Simulation summary

Calculations on chalcopyrite ZnGeAs₂ in I4̄2d, tetragonal (temperature: 300) with Boltzmann equation in r²SCAN+rVV10 yield an average lattice thermal conductivity at 300 K (r2SCAN+rVV10) of 20.6 W/mK, a smallest principal value of the lattice thermal conductivity tensor at 300 K from the Boltzmann transport equation with r²SCAN of 20.23 W/mK, a r2SCAN Boltzmann-transport lattice thermal conductivity anisotropy (highest/lowest direction) at 300 K of 1.05, a mean phonon Γ/ω at 300 K (r2SCAN BTE) of 0.74 % and a proportion of κ_L due to wave-like phonon tunnelling at 300 K (Boltzmann equation, r2SCAN) of 1.10 %. When it is measured, the thermal conductivity is 11 W/(m K) (300 K).
Calculations on ZnBeTe2 in P-4m2 (temperature: 300) with Boltzmann equation in r²SCAN+rVV10 yield an average lattice thermal conductivity at 300 K (r2SCAN+rVV10) of 21.4 W/mK, a smallest principal value of the lattice thermal conductivity tensor at 300 K from the Boltzmann transport equation with r²SCAN of 18.89 W/mK, a r2SCAN Boltzmann-transport lattice thermal conductivity anisotropy (highest/lowest direction) at 300 K of 1.20, a mean phonon Γ/ω at 300 K (r2SCAN BTE) of 0.51 % and a proportion of κ_L due to wave-like phonon tunnelling at 300 K (Boltzmann equation, r2SCAN) of 0.19 %.
Calculations on Cs₂AgNbTe₄ in Fddd, orthorhombic (temperature: 300) with Boltzmann equation in r²SCAN+rVV10 yield an average lattice thermal conductivity at 300 K (r2SCAN+rVV10) of 0.48 W/mK, a smallest principal value of the lattice thermal conductivity tensor at 300 K from the Boltzmann transport equation with r²SCAN of 0.26 W/mK, a r2SCAN Boltzmann-transport lattice thermal conductivity anisotropy (highest/lowest direction) at 300 K of 3.02, a mean phonon Γ/ω at 300 K (r2SCAN BTE) of 4.05 % and a proportion of κ_L due to wave-like phonon tunnelling at 300 K (Boltzmann equation, r2SCAN) of 17.47 %.